Computed values

monoclinic Be2F5K [#5] (+1% [001] uniaxial strain, lateral dimensions fixed) was studied in HSE06, where its theoretical minimum direct energy gap equals 9.456 eV, its strain energy Es equals -0.100 meV/atom and its uniaxial tensile stress (negative in compression) equals 0.346 GPa.
trigonal In2O5Zn2 [#164] was studied in evGW0@r2SCAN, where its theoretical minimum direct energy gap equals 2.543 eV.
Within mTASK, C2H6Cd [P21/c] (at 1 GPa) is found to have a theoretical minimum direct energy gap of 5.945 eV.
sinoite (disilicon dinitride oxide) (+3.6% shear, axes [100] and [001]) was studied in r2SCAN+D4, where its theoretical minimum direct energy gap equals 5.581 eV.
trigonal GaInP2 [#156] (under biaxial strain of -1.5% in the (0001) plane) was studied in HSE06@PBE, where its theoretical minimum direct energy gap equals 1.546 eV. In experiments on unstrained Ga0.5In0.5P (alloy, F-43m), the band gap is 1.9 eV (298 K, direct, disordered, lattice-matched to GaAs, spectroscopic ellipsometry).
cubic Lu2O7Pb2 [#227] (at a pressure of 4 GPa) was studied in HSE06, where its theoretical minimum direct energy gap equals 2.314 eV.
Within r2SCANh, orthorhombic scandium(III) telluride [#70] (under biaxial strain of +1.5% in the (100) plane) is found to have a theoretical minimum direct energy gap of 0.815 eV.
Within PBEsol, θ-alumina is found to have a theoretical minimum direct energy gap of 4.827 eV. When Al2O3 (α, R-3c) is measured, the band gap is 8.8 eV (direct).
C5H5N3O [P-1] was studied in DD-r2SCANH, where its theoretical minimum direct energy gap equals 5.895 eV.
triclinic HfLi4Na4O8Sn [#2] was studied in M08-SO, where its theoretical minimum direct energy gap equals 6.456 eV.
trigonal HfSSe5Sn2 [#156] was studied in HSE06, where its theoretical minimum direct energy gap equals 1.662 eV.
C12H16CdN2Se8 [C2/m] was studied in PBEsol+D3, where its theoretical minimum direct energy gap equals 0.835 eV.
triclinic C11H15CuCl2N2O2 [#1] (at the lattice parameters of C11H15AuCl2N2O2) was studied in GW (G0W0@r2SCAN), where its theoretical minimum direct energy gap equals 2.682 eV.
rhombohedral Pb7STe6 [#166] (at a pressure of 4 GPa) was studied in r2SCAN, where its theoretical minimum direct energy gap equals 0.766 eV.
triclinic AsP2Sr [#2] was studied in GW (G0W0@r2SCAN), where its theoretical minimum direct energy gap equals 1.628 eV.
Within DD-RSH-CAM, tetragonal zinc selenide [#136] (+1.5% (100) biaxial strain, out-of-plane dimension fixed) is found to have a theoretical minimum direct energy gap of 2.737 eV. As measured, unstrained ZnSe (F-43m) has a band gap of 2.7 eV (bulk).
rock salt zinc oxide was studied in HSE06, where its theoretical minimum direct energy gap equals 3.913 eV. In the lab, ZnO (P63mc) shows a band gap of 3.44 eV (0 K).
Within r2SCAN, triclinic Ag4Cd2SSeSi2Te6 [#1] is found to have a theoretical minimum direct energy gap of 0.549 eV.
Within HSE06, orthorhombic Ag2MgS4Sn [#23] is found to have a theoretical minimum direct energy gap of 2.857 eV.
monoclinic O6PbPdSe2 [#15] (at the lattice parameters of BaPdSe2O6) was studied in HSE06, where its theoretical minimum direct energy gap equals 3.510 eV and its directional harmonic mean hole mass ⟨1/mh*⟩⁻¹ equals 1.550 m0.
monoclinic N8Si3Sn3 [#5] was studied in revPBE0, where its theoretical minimum direct energy gap equals 3.686 eV.
Within HSE06+D3(BJ), HfTiS3Se [Pm] is found to have a theoretical minimum direct energy gap of 0.900 eV.
Within QSGW, tetragonal HfO6Pb2Ti [#123] is found to have a theoretical minimum direct energy gap of 3.221 eV and a median optical transition energy E_med of 7.617 eV.
monoclinic Al5GaIn2N8 [#8] was studied in r2SCAN+D3(BJ)-ATM, where its theoretical minimum direct energy gap equals 2.492 eV.
trigonal Mg2S4Si [#164] was studied in HSE06, where its theoretical minimum direct energy gap equals 3.369 eV and its median optical transition energy E_med equals 8.308 eV.
Within B3LYP, cubic silicon disulfide [#205] (remark: doubtful: the k-mesh, or the interpolation on it, may be too coarse) is found to have a theoretical minimum direct energy gap of 0.409 eV.
orthorhombic MgPb3S3Se [#47] was studied in HSE06, where its theoretical minimum direct energy gap equals 0.623 eV.
C18F12 [C2/c] was studied in HSE06+D3 (remark: doubtful: it relaxed to a cell whose proportions differ from the given one's by over 8%), where its theoretical minimum direct energy gap equals 3.336 eV.
Within HSE06+D3, Sb2Se2Te [R-3m] (-2% uniaxial strain along [11-20]) is found to have a theoretical minimum direct energy gap of 0.849 eV, a strain energy Es of 2.461 meV/atom and a uniaxial tensile stress (negative in compression) of -1.365 GPa.
Within HSE06+D3, orthorhombic carbon ditelluride [#64] is found to have a theoretical minimum direct energy gap of 1.715 eV.
ilmenite cadmium titanate [#148] (at a pressure of 4 GPa) was studied in r2SCAN, where its theoretical minimum direct energy gap equals 3.630 eV. When CdTiO3 (R-3) is measured, the band gap is 3.98 eV (film, 125.07 nm, UV-Vis transmission).
HfGeO4 [C2/m] was studied in evGW0@r2SCAN, where its theoretical minimum direct energy gap equals 6.432 eV and its median optical transition energy E_med equals 12.35 eV.